DFT results

indium(II) telluride in C2/m, No. 12, -4.5% (001) biaxial strain by HSE06@PBE => computed bandgap energy 0.6 eV; vs experiment: unstrained InTe (tetragonal TlSe-type, I4/mcm): band gap 0.4 eV (77 K, scanning tunnelling spectroscopy)
natisite-type lithium titanosilicate, +0.75% (001) biaxial strain by HSEsol => computed bandgap energy 5.1 eV
GeSn in P2/c, No. 13 by LDA+SOC => computed bandgap energy 0.0 eV
SiGe in P-3m1, on the lattice of SiSn by PBE => computed bandgap energy 0.0 eV; vs experiment: Si0.5Ge0.5 (alloy, amorphous): optical gap 1.43 eV (film, hydrogenated a-Si,Ge:H, about 50 at.% Ge, magnetron sputtered, Tauc plot)
Fe5CoNi4 in C2/m, +6.75% shear strain between [010] and [001] by PBE => computed bandgap energy 0.0 eV
Al3Pd3Sc2 in P-4m2, No. 115, +1.5% (001) biaxial strain by r2SCAN => computed bandgap energy 0.0 eV
Ge3N8Sn3 in P-6, No. 174, -1.2% (0001) biaxial strain by LDA => computed bandgap energy 0.6 eV
wadsleyite (dimagnesium silicate) in Imma, No. 74, +1% uniaxial strain parallel to [001] by HSE06@PBE => computed bandgap energy 6.6 eV; vs experiment: unstrained Mg2SiO4 (Pnma): optical gap 8.4 eV (optical absorption and reflectivity)